Simulation summary

We ran r2SCAN+D4 on ordered K3CuI0.5Br1.5 [#5] and found that its electron effective mass is 0.92 m_e.
In experiments on unstrained FeLaO3 (Pnma), the volume is 12.11 Å³/atom (diffraction). We ran r2SCAN on rhombohedral FeLaO3 [#167] (-2% uniaxial strain along [0001]) and found that its volume is 12.1 Å³/atom.
When the strontium iridium iron germanide SrIrFeGe2 [#119] is calculated with MACE-MPA-0 (machine-learned potential), the volume is 19.1 Å³/atom.
When MoRhPt2Al4 [P4mm] is calculated with SOGGA11, the volume is 14.4 Å³/atom.
We ran LAK on the Hf-Co-Pt compound HfCo4Pt [#216] and found that its density of states within about 0.2 eV of the Fermi level is 1.024 states/eV per atom, its spin polarisation near the Fermi level is -51.89 % and its largest spin moment on one atom is 1.967 μB.
When C2CdN2Se2 [#15] is calculated with PET-OMat-S (machine-learned potential) (remark: without LO-TO splitting), the highest zone-center phonon is 2087 cm-1.
When the Sr-Au-Zn-Ga compound SrAuZnGa [#160] is calculated with r2SCAN, the lowest optical phonon at the zone centre (negative if imaginary) is 50.53 cm⁻¹.
We ran r2SCAN on the Ru-Ti-Al compound RuTiAl [#107] (+2.25% shear strain between [110] and [001]) and found that its mean distance to the nearest neighbour is 2.583 Å, its shortest distance from Ru to its first shell of neighbours is 2.579 Å and its longest distance from Ru to its first shell of neighbours is 2.642 Å.